Simulation summary

Compound  Symmetry  System  Functional  Result  measured
half-Heusler NbRuSb  F-43m  -  r2SCAN+rVV10  net spin moment 0.00 μ_B/atom  -
monoclinic Ni₂SiAs  P2₁/c, No. 14  -  DFT (r2SCAN)  net spin moment 0.00 μ_B/atom  -
triclinic K₃Y₃AgMg₄GaSe₃S₉  P1, No. 1  -  DFT (r2SCAN)  theoretical VBM–CBM gap 2.40 eV  -
orthorhombic molybdenum oxide (MoO₃)  Pcca, No. 54  -  hybrid DFT (HSE06)  theoretical direct gap E_g^dir 2.80 eV  MoO3 (orthorhombic alpha-MoO3, Pnma): smallest direct gap = 3.2 eV (nanostructure, diffuse reflectance spectroscopy)
tetragonal bismuth titanium oxide (Bi₂Ti₂O₇)  P4₁2₁2, No. 92  (1 0 1)-oriented surface  DFT (r2SCAN)  surface energy γ 0.77 J/m²  -
monoclinic Bi₂AsS₂  C2/m, No. 12  -  r2SCAN+rVV10  E_form -0.30 eV atom⁻¹  -
trigonal AgGaP₂S₆  P312, No. 149  -  r2SCAN+rVV10  B_0 35 GPa  -
rhombohedral potassium lanthanum telluride (KLa₄Te₅)  R3̄m, No. 166  -  r2SCAN+rVV10  B_0 43 GPa  -
tetragonal ordered Sn₀.₂₅Ge₀.₇₅(1 1 0) surface  P4̄m2, No. 115  -  DFT (r2SCAN)  surface energy γ 0.93 J/m²  -
orthorhombic intermetallic Hf₃Ti₂Ta₇Au₃  Cmmm, No. 65  -  DFT-PBEsol  shear modulus G 51 GPa; Young's modulus 139 GPa  -
trigonal cesium palladium iridium telluride (CsPd₆Ir₃Te₁₈)  P3̄1m, No. 162  (0001)-oriented surface, slab: large  DFT (r2SCAN)  OH adsorption energy (r2SCAN) 0.43 eV; OOH adsorption energy (r2SCAN) 3.54 eV; OH adsorption energy minus OOH adsorption energy with the r2SCAN meta-GGA functional -3.11 eV  -
InPO4  I41/amd  -  r2SCAN+rVV10  V/N 10.9 Å^3/atom  InPO4 (Cmcm): volume = 11.75 Å³/atom (diffraction)
trigonal SrZr₂CN₂(0001) surface  P3̄m1, No. 164  -  DFT (r2SCAN)  surface energy γ 1.53 J/m²  -
hexagonal indium zirconium nitride (InZr₃N₂)  P6₃/mmc, No. 194  (202̄3)-oriented surface  DFT (r2SCAN)  surface energy γ 1.69 J/m²  -
orthorhombic intermetallic ZrPt(1 3 1) surface  Cmcm, No. 63  -  DFT (r2SCAN)  vacuum work function 3.77 eV  -
tetragonal actinium vanadium oxide (AcVO₄)  I4₁/a, No. 88  -  DFT (r2SCAN)  theoretical VBM–CBM gap 3.68 eV  -